{"compound": "vanadium monoboride", "space_group": "Pnma", "measured": "VB (Cmcm): volume 9.16 Å³/atom (295 K, diffraction)", "method": "r2SCAN+SOC", "volume [Å³/atom]": 9.0}
{"compound": "GeNiPd", "space_group": "P4/nmm", "system": "neutral He interstitial (He_{i}), 24-atom cell", "method": "TM", "density of states within about 0.4 eV of the Fermi level [states/eV per atom]": 0.243}
{"compound": "β-F6Na2Th", "system": "O atom occupying a F lattice site (O_{F}) (3-fold site), 1 in 18", "method": "r²SCAN", "net spin moment of the cell [μB]": 1, "largest spin moment on one atom [μB]": 0.902}
{"compound": "Hf4NiPtSi6", "space_group": "Fmm2", "method": "GGA-PBEsol", "computed band gap [eV]": 0.00}
{"compound": "Mo2Se5Ta2Te3", "space_group": "P3m1", "system": "Bi atom occupying a Te lattice site (Bi_{Te}) (site 1 of 3), 1 in 9", "method": "rVV10", "density of states within about 0.4 eV of the Fermi level [states/eV per atom]": 0.460, "spin polarisation near the Fermi level [%]": -0.31, "net spin moment of the cell [μB]": 0.434, "largest spin moment on one atom [μB]": 0.070}
{"compound": "Pd7Sn", "space_group": "Fm-3m", "system": "As atom occupying a Sn lattice site (As_{Sn}), 1 in 4", "method": "PET-OMat-S (machine-learned potential)", "substitution energy [eV]": 1.00}
{"compound": "Mg3Y2Au4", "space_group": "P-3m1", "system": "(11-20) surface, 9.5 Å film", "method": "optB88-vdW", "remark": "doubtful", "density of states within about 0.2 eV of the Fermi level [states/eV per atom]": 0.563}
{"compound": "Cu3PtZn4", "space_group": "Pmma", "system": "Al atom occupying a Zn lattice site (Al_{Zn}) (site 2 of 2), 1 in 16", "method": "AM05", "remark": "doubtful: it includes the strain energy of another functional's geometry", "substitution energy [eV]": -0.51}